Computed values

1. CaZn₂Sb₂ (calcium zinc antimonide) (P3̄m1, No. 164), under 6 GPa: GGA-PBE atomic volume 23.5 Å^3/atom; vs measured: CaZn2Sb2 (P-3m1) at ambient pressure: volume = 25.50 Å³/atom (diffraction)
2. intermetallic Fe₂PtPd (P4/mmm, No. 123): GGA-PBEsol D(E) averaged from about 0.2 eV below to about 0.2 eV above EF 0.618 states/eV per atom, mean magnitude of the group velocity on the Fermi surface 4.313 10⁵ m/s, spin polarization near the Fermi level -50.44 %, largest local magnetic moment (spin contribution) 2.914 Bohr magnetons
3. lutetium orthotantalate (LuTaO₄) (P4̄m2, No. 115), under 3 GPa: GGA-PBE cell length a 3.550 Å, lattice parameter c 5.280 Å, ρ 10.48 g/cc, average nearest-neighbor distance 2.075 Å, shortest bond length from Lu to its first coordination sphere 2.133 Å, longest Lu–neighbour distance in the first coordination sphere 2.133 Å; vs measured: LuTaO4 (phase not stated) at ambient pressure: density = 9.75 g/cm³
4. TiSi₅C₆ (P3m1, No. 156), [112̄0] axis strained uniaxially by +0.5%: GFN1-xTB (tight binding) calculated electronic band gap 0.44 eV
5. GeBi₃SbS₇ (P3m1, No. 156), under biaxial strain of -3% in the (0001) plane, other dimensions fixed: WC calculated electronic band gap 0.36 eV
6. germanium (Ge), 2D slab: GGA-PBE average nearest-neighbor distance 2.377 Å, thickness d from the bottommost to the topmost atom 0.000 Å, cell length a 4.116 Å, Ge-site bond length averaged over the 3 nearest neighbours 2.377 Å
7. wurtzite indium mononitride (P6₃mc, No. 186): HSEsol calculated electronic band gap 0.69 eV; vs measured: band gap = 0.7 eV (300 K, direct)
8. MoSeTe (P6̄m2, No. 187), [11̄00] axis strained uniaxially by +2.25%: PBE+D3(BJ) cell length a 3.432 Å, lattice parameter c 13.13 Å, ρ 7.606 g/cc, average nearest-neighbor distance 2.621 Å, shortest bond length from Se to its first coordination sphere 2.549 Å, longest Se–neighbour distance in the first coordination sphere 2.568 Å
9. Al₆PAs₃Sb₂ (Pmm2, No. 25), [010] axis strained uniaxially by -2.4%: DFT-LDA cell length a 3.991 Å, unit-cell parameter b 4.091 Å, lattice parameter c 17.45 Å, ρ 3.854 g/cc, average nearest-neighbor distance 2.470 Å, shortest bond length from Al to its first coordination sphere 2.388 Å
10. W₃PtS₂Se₆ (P3m1, No. 156), shear strain of +6.75% between the [11̄00] and [0001] directions: PBE+D3(BJ) D(E) averaged from about 0.4 eV below to about 0.4 eV above EF 0.231 states/eV per atom, strain energy 3.646 meV per atom, shearing stress -0.034 GPa
11. PbZnSe₂ (lead zinc selenide) (P3m1, No. 156): r²SCAN calculated lowest direct band-gap energy E_dir 1.626 eV
12. ordered CoGe₀.₅Si₀.₅ (P4/mmm, No. 123), with the lattice vectors of Ru₂GeSi: GGA-PBE D(E) averaged from about 0.2 eV below to about 0.2 eV above EF 0.622 states/eV per atom, mean magnitude of the group velocity on the Fermi surface 3.299 10⁵ m/s, spin polarization near the Fermi level -41.13 %, largest local magnetic moment (spin contribution) 0.735 Bohr magnetons
13. HfSn₃S₈ (hafnium tin sulfide) (P3̄m1, No. 164): PBE+D3(BJ) calculated electronic band gap 0.60 eV
14. LaInN2 (P4/mmm), at 6 GPa: r²SCAN+rVV10 D(E) averaged from about 0.2 eV below to about 0.2 eV above EF 0.210 states/eV per atom, mean magnitude of the group velocity on the Fermi surface 2.995 10⁵ m/s
15. W₂MoS₃Se₃ (Cm, No. 8), under biaxial strain of +1.6% in the (001) plane, other dimensions fixed: GFN1-xTB (tight binding) calculated electronic band gap 1.45 eV
16. YGaAl₂N₄ (yttrium gallium aluminum nitride) (Cm, No. 8): LAK atomic volume 12.7 Å^3/atom